First-principles data

- cubic SrTiO₃ (No. 221): DFT-PBEsol volume 12 Å³ per atom [experiment: volume = 11.91 Å³/atom (diffraction)]
- Zr₄Mo₄Si₃Ge (No. 6): DFT-PBEsol volume 17 Å³ per atom